## orthorhombic Ca4RhGa3 in No. 25
r2SCAN-L results
mean density of states in a window of roughly ±0.2 eV centred on EF: 0.594 states/eV per atom

## antimony trisulfide, two-dimensional crystal, +1.6% uniaxial strain along a shortest lattice vector
TPSS results
computed energy band gap: 1.37 eV

## Li12As2BiP in Imm2
DFT (PBEsol) results
remark: doubtful: the gap is so narrow that the bands may be inverted
direction-averaged hole mass mh (harmonic mean): 0.382 m_e

## scheelite strontium tungstate in No. 88
hybrid DFT (HSE06) results
computed lowest direct bandgap: 6.086 eV

## trigonal CdSnSeTe in No. 156
r2SCAN+rVV10 results
V/N: 32.3 A^3/atom

## cubic LaCuO3, at 8 GPa
r2SCAN+SOC results
mean density of states in a window of roughly ±0.2 eV centred on EF: 0.210 states/eV per atom

## NbPt5Cu2 in I4/mmm
MS-PBEl results
remark: doubtful: it includes the strain energy of another functional's geometry
ΔHf: -0.45 eV atom⁻¹

## monoclinic selenium in No. 15, at 2 GPa
HSE06+D3(BJ) results
computed energy band gap: 1.10 eV
observed: Se (P3121) at ambient pressure: band gap 1.85 eV